* defect chalcopyrite Ga₂HgSe₄ (I4̄): PET-OMAD-S (machine-learned potential) modulus of rigidity (Hill average) 19.40 GPa, modulus of elasticity (Hill average) 49.10 GPa, C11 49.88 GPa, C12 22.80 GPa, C13 29.32 GPa, C33 53.34 GPa
* cubic InB₃P₄ (P4̄3m): PET-OMAD-S (machine-learned potential) v_L (polycrystal) 7.552 km s⁻¹, transverse elastic wave velocity in the polycrystal 4.285 km s⁻¹, Θ_D (elastic) 580.1 K
* alpha-Sn (Fd-3m), -0.8% uniaxial strain along [110]: r2SCAN D_calc 5.589 g cm⁻³, average distance from each atom to its closest neighbor 2.837 Å, shortest bond length from Sn to its first coordination sphere 2.837 Å, longest Sn–neighbour distance in the first coordination sphere 2.843 Å, average transverse strain 0.196 % [experiment: unstrained Sn (diamond, Fd-3m): density 5.765 g/cm³ (293 K)]
* rock-salt NaBr: PBEsol (remark: without LO-TO splitting) top zone-centre optical mode 136 cm⁻¹ [experiment: NaBr (Fm-3m): highest zone-centre phonon 135 cm⁻¹ (film, far-infrared transmission)]